{"compound": "HoB2", "space_group": "P6/mmm", "method": "r²SCAN+D3", "average volume per atom [Å³ per atom]": 12, "observed": "volume 11.85 Å³/atom (diffraction)"}
{"compound": "InN", "method": "optB86b-vdW", "remark": "without LO-TO splitting", "highest phonon wavenumber at q = 0 (without LO–TO splitting) [cm^-1]": 552, "observed": "InN (F-43m): highest zone-centre phonon 457 cm⁻¹ (film, Raman scattering)"}
{"compound": "scacchite (MnCl2)", "space_group": "R-3m", "method": "HSEsol", "remark": "in its own antiferromagnetic order", "magnetic moment [μB/atom]": 0.0}
{"compound": "cubic Na2WO4", "method": "PBEsol", "calculated band gap [eV]": 5.0}
{"compound": "cubic NaClO3", "method": "RPBE", "low-frequency dielectric constant": 7, "observed": "static permittivity 5.76 (301 K, unclamped, at 1 kHz)"}
{"compound": "Ru2Si3", "space_group": "Pbcn", "method": "PET-MAD (a learned potential that was trained on r²SCAN), at its own relaxed structure and not DFT's", "average volume per atom [Å³ per atom]": 14, "observed": "volume 13.45 Å³/atom (diffraction)"}
{"compound": "Co3Sn2S2", "space_group": "R-3m", "method": "PBEsol", "spin magnetic moment of Co [μB]": 0.34, "observed": "ordered moment 0.33 μB (rhombohedral shandite, single crystal, for Co, 10 K, SQUID hysteresis loop)"}
{"compound": "merenskyite (PdTe2)", "method": "PBE", "formation energy from the elements [eV atom⁻¹]": -0.3, "observed": "formation enthalpy -75.75 kJ/mol (298.15 K, solution calorimetry)"}
{"compound": "Ru2MnGe", "space_group": "Fm-3m", "method": "revPBE+D3", "remark": "in its own antiferromagnetic order", "magnetic moment [μB/atom]": 0.0}
{"compound": "antifluorite Na2S", "space_group": "Fm-3m", "method": "vdW-DF3-opt2", "a-axis lattice constant [Å]": 6.498, "observed": "a = 6.539 Å (antifluorite)"}
{"compound": "alpha-Cd3P2", "system": "at the r2SCAN geometry", "method": "G0W0@HSE06", "calculated band gap [eV]": 0.6, "observed": "band gap 0.55 eV (tetragonal)"}
{"compound": "filled skutterudite CeRu4P12", "system": "at the r2SCAN geometry", "method": "PBEsol+DMFT at 600 K with a fixed double counting and no 4f levels on trivalent Ce, paramagnetic", "calculated band gap [eV]": 0.0, "observed": "band gap 0.09 eV (filled skutterudite, resistivity)"}